DFT results

crystal, symmetry, system, expt., functional, remark, result
WPt5, P-62m, pressurized to 6 GPa, -, OFR2, -, average DOS within approximately ±0.2 eV of the Fermi level 1.054 states/eV per atom
PtCoO2, R-3m, -1.5% biaxial strain parallel to (10-10), -, PBEsol, -, cell volume per atom 9.9 Å^3/atom
NaTbO2, I41/amd, +1% biaxial strain in the (001) plane, -, PBEsol, -, magnetic moment per atom 1.50 Bohr magnetons per atom
PtCd2, Fm-3m, -, -, LDA, doubtful, average DOS within approximately ±0.4 eV of the Fermi level 0.332 states/eV per atom
Cd6SeS3Te2, C2, -, -, BEEF-vdW, -, cell volume per atom 30.6 Å^3/atom
SnGe4C, I-4m2, pressurized to 3 GPa, -, r²SCAN+rVV10, -, calculated band gap 0.00 eV
Pb2GeSi7, R3m, in the Sn2GeSi7 lattice, -, r2SCAN, -, mean nearest-neighbour (NN) spacing 2.400 Å; average Pb-site bond length (4 nearest neighbors) 2.570 Å
TiSe2, Pbcn, -, TiSe2 (P-3m1): volume = 21.60 Å³/atom (diffraction), PET-MAD-S 1.6 (machine-learned potential), -, cell volume per atom 22.2 Å^3/atom
Ga2BiSbO8, Cmmm, -, -, HSE06, -, calculated band gap 1.63 eV
CsPbIrH6, P3m1, -, -, PBEsol, -, B_0 21 GPa
BaZrPb2O6, P4mm, -, -, SevenNet-l3i5 (machine-learned potential), doubtful: it relaxed to a cell whose proportions differ from the given one's by over 8%, cell volume per atom 16.7 Å^3/atom
AlB4N5, R3m, at 20 GPa, -, r2SCAN, -, lowest zone-center optical phonon frequency (negative if imaginary) 178.5 cm^-1; direction-averaged lattice contribution to the thermal conductivity at 300 K 272.9 W m-1 K-1; phonon thermal conductivity perpendicular to the c-axis at 300 K 358.0 W m-1 K-1; average lattice thermal conductivity of the isotopically pure crystal at 300 K 343.8 W m-1 K-1
LiVF6, C2/m, "+2.4% [001] uniaxial strain, lateral dimensions fixed", -, r²SCAN+D3(BJ), without LO-TO splitting, highest optical phonon frequency at Γ 690 cm^-1
BaYSb, P4/nmm, on the lattice of BaCaSb, -, HSE06, -, calculated band gap 0.00 eV
CdHg3Se3Te, R3m, -, -, PBEsol, -, G_H 13.95 GPa; aggregate Young's modulus Y (VRH) 38.17 GPa; single-crystal elastic constant C11 70.95 GPa; single-crystal elastic constant C12 38.23 GPa; single-crystal elastic constant C13 34.82 GPa; single-crystal elastic constant C33 76.74 GPa
WMoPt2, Pmm2, -, -, HSEsol, -, calculated band gap 0.00 eV
TaRuC, P-62m, in the ZrRuC lattice, -, LDA, -, average DOS within approximately ±0.2 eV of the Fermi level 0.595 states/eV per atom
SnAs2S2Te2, R3m, -, -, r²SCAN+rVV10, -, cell volume per atom 25.0 Å^3/atom
LaAuOS, Cmme, -, -, WC, -, electron effective mass m* 0.36 m_e
cassiterite (SnO2), -, uniaxial strain ε = -3% along [001], unstrained SnO2 (P42/mnm): volume = 11.97 Å³/atom (diffraction), MACE-MPA-0 (machine-learned potential), -, cell volume per atom 12.4 Å^3/atom
HgHfCl6, R-3, uniaxial strain ε = +1.5% along [0001], -, HSE06, -, calculated band gap 3.36 eV
CuPtNiAl3, P4mm, -, -, PBEsol, -, formation enthalpy -0.62 eV atom⁻¹
Nb2MoSi6, C222, -, -, mBEEF, -, average DOS within approximately ±0.2 eV of the Fermi level 0.310 states/eV per atom
Ga5In3Sb8, P3m1, -, -, r²SCANh, -, calculated band gap 0.30 eV
full-Heusler LiRh2Si, -, -, -, PBEsol, -, lowest zone-center optical phonon frequency (negative if imaginary) 228.3 cm^-1
VO2(R), -, pressurized to 2.5 GPa, -, r2SCAN, -, volumetric strain -0.991 %
MgCdZn2Te4, Amm2, -, -, PBEsol, -, lowest zone-center optical phonon frequency (negative if imaginary) 11.09 cm^-1
YCoH6, R-3m, -, -, r2SCAN, -, electron effective mass m* 0.68 m_e
Sn5C4Ge, Cm, -, -, r2SCAN, -, average DOS within approximately ±0.2 eV of the Fermi level 0.041 states/eV per atom
Cu8Ge, I4/mmm, -, -, PBEsol, -, average DOS within approximately ±0.4 eV of the Fermi level 0.301 states/eV per atom
TiPt2S2Se4, P3m1, in the HfPt2S2Se4 lattice, -, r²SCAN+D3(BJ), -, lowest zone-center optical phonon frequency (negative if imaginary) 19.35 cm^-1
RbKNaP, F-43m, -, -, HSE06, -, cell volume per atom 28.5 Å^3/atom